First-principles data

Crystal; Symmetry; System; Method; Remark; Result; experiment
baddeleyite-type NbNO (010); -; 7.5 Å thick film; HSE06@PBE; -; calculated band gap 1.91 eV; NbNO (P21/c): band gap 2.1 eV (film)
CsKS₃; Cmc2₁; -; DFT-PBEsol; -; "density 3.016 g/cm³; mean distance to the nearest neighbour 2.559 Å; lattice constant a 7.629 Å; lattice constant b 10.09 Å; lattice constant c 7.670 Å; mean distance from K to its 9 nearest neighbours 3.412 Å"; -
TiS; -; (101̄0)-oriented film, roughly 8 Å in thickness, outermost S sites occupied by Se; DFT-PBE; -; "density of states within about 0.2 eV of the Fermi level 0.913 states/eV per atom; spin polarisation near the Fermi level 18.53 %; largest spin moment on one atom 0.496 μB"; -
LiCrF₄; P2/m; -; DFT (r2SCAN); -; largest spin moment on one atom 2.365 μB; -
Ta3Nb3C5N; Pm; -; DFT (r2SCAN); -; volume 12.0 Å³ per atom; -
LaOF (110); F4̄3m; 8.2 Å thick film; HSE06@PBE; -; electron affinity 0.80 eV; -
rocksalt LiCl (110); Fm3̄m; 14.3 Å thick film; HSE06@PBE; -; calculated smallest direct gap 6.404 eV; bulk LiCl (Fm-3m): band gap 9.5 eV (approximate, exciton absorption not clearly separated, optical absorption)
TaMoS₄; P6̄m2; neutral Ta vacancy (V_Ta), calculated in a cell of 24 atoms; PBE+D3(BJ); -; "mean outward shift of the defect site's first shell of neighbours 0.021 Å; largest shift of a host atom 0.069 Å"; -
Hf₃ZrS₄Se₄; P3m1; -; PBE0@PBE; -; calculated smallest direct gap 2.121 eV; -
Ga₃Al₂As₅; Imm2; -; PBEsol+D3(BJ); doubtful: it includes the strain energy of another functional's geometry; formation energy -0.28 eV per atom; -
ZnSe; I4̄m2; neutral Se vacancy (V_Se), biaxial ε_∥ = -1% on (001), 32 atoms/cell; HSE06@PBE; -; "calculated widest gap near the Fermi level 2.256 eV; calculated gap between filled and empty levels 2.256 eV"; undoped ZnSe (cubic, F-43m): band gap 2.67 eV (300 K)
HfZrS₂Te₂; Pm; neutral interstitial H (Hᵢ), 24-atom supercell, elemental reference states; r²SCAN+D3(BJ); -; formation energy 0.99 eV; -